Q: What does PBEsol give for Cr7C5 (Pnma, #62)?
A: The modulus of rigidity is 158 GPa and the elastic modulus is 411 GPa.

Q: What does r2SCAN+U give for LiFe5O8 (P4332)?
A: The V/N is 10.4 Å³ per atom.
As measured, it has a volume of 10.28 Å³/atom (diffraction).